First-principles data

r²SCAN with spin-orbit coupling, self-consistent gives NaFe4B4 in P42/n a K (self-consistent r2SCAN+SOC) of -0.92 MJ/m³ and a self-consistent r2SCAN magnetic anisotropy energy per magnetic atom of -0.133 meV. PBEsol+DMFT at 600 K with a fixed double counting, paramagnetic gives Mn2Ga3 in P4/m an energy gap from paramagnetic DMFT of 0.0 eV, a largest equal-time local moment along one axis in DMFT of 3.16 Bohr magnetons and a maximum single-axis long-lived local moment of the paramagnetic phase from DMFT of 2.83 Bohr magnetons. r²SCAN+U predicts that Bi5Fe2O12 in C2/m has a shear modulus G of 42 GPa and a Young modulus of 114 GPa. HSE06 predicts that AlV3O9 in C2/c has a V/N of 14.7 A^3/atom. r2SCAN gives Y5AsSe4 in Immm a bulk modulus of 84 GPa. HSE06, with r²SCAN's spin-orbit correction gives Ga4SnSb2Te in I-42m a calculated energy gap of the cell's light-absorbing material of 0.47 eV. r2SCAN gives MnAl5 in R-3c a net magnetic moment μ of 0.00 μ_B/atom. r2SCAN predicts that the (101) surface of Ga4GeSb2Se in I-42m has a surface energy of 0.60 J m⁻². r2SCAN gives Ta3BC2 in Cmcm a formation enthalpy of -0.75 eV atom⁻¹. AFQMC on cohesion (against r²SCAN) predicts that Ag2GaAlS4 in I-4 has an AFQMC correction to E_coh of 0.07 eV atom⁻¹. HSE06 gives delafossite CuTaN2 in R-3m a calculated band gap of 1.53 eV. Experimentally, it has a band gap of 1.5 eV (delafossite, powder, diffuse reflectance). HSE06 gives orthorhombic bismuth tantalate a calculated band gap of 4.46 eV. Experimentally, BiTaO4 (P-1) has a band gap of 2.77 eV (powder, UV-visible diffuse reflectance).